We ran HSE06+D3 on tetragonal InAgSe2 and found that its cell volume per atom is 26.9 Å^3/atom. Experimentally, InAgSe2 (I-42d) has a volume of 27.00 Å³/atom (diffraction).

We ran r2SCANh on wolframite WNiO4 and found that its cell volume per atom is 10.6 Å^3/atom. As measured, it has a volume of 10.65 Å³/atom (diffraction).

We ran r2SCANh on perovskite MnNaF3 and found that its elastic constant C33 is 98.6 GPa, its elastic constant C44 is 22.0 GPa and its elastic constant C66 is 28.6 GPa.

We ran HSE06+D3 on NbF5 (C2/m) and found that its computed band-gap energy is 7.15 eV.

When NaCl is calculated with PBE0, the effective isotropic shear modulus μ is 15.4 GPa, the aggregate Young's modulus is 38.3 GPa, the Poisson coefficient ν in the isotropic approximation is 0.246, the elastic constant C11 is 51.2 GPa, the elastic constant C12 is 12.1 GPa and the elastic constant C13 is 12.1 GPa. Measurements on NaCl (Fm-3m) find a shear modulus of 14.8 GPa (isotropic-solid value), a Young's modulus of 40 GPa (polycrystal, hot forged), a Poisson's ratio of 0.26 (rocksalt), a C11 of 48.7 GPa (cubic, single crystal, 298 K) and a C12 of 12.4 GPa (rock-salt, single crystal, 298 K).

When InI (Cmcm) is calculated with r2SCAN+D4, the formation energy per atom is -0.54 eV per atom. In the lab, it shows a formation enthalpy of -116.3 kJ/mol (298 K).

When TiN is calculated with RPBE, the effective isotropic shear modulus μ is 178 GPa, the aggregate Young's modulus is 436 GPa, the Poisson coefficient ν in the isotropic approximation is 0.224, the elastic constant C11 is 543 GPa, the elastic constant C12 is 123 GPa and the elastic constant C13 is 123 GPa. When it is measured, the shear modulus is 176.2 GPa, the Young's modulus is 350 GPa, the Poisson's ratio is 0.19 (polycrystal, 298 K), the C11 is 625 GPa (cubic) and the C12 is 165 GPa (cubic).

When B2 HfCo (Pm-3m) is calculated with r2SCANh, the cell volume per atom is 16.2 Å^3/atom. In experiments on it, the volume is 15.84 Å³/atom (diffraction).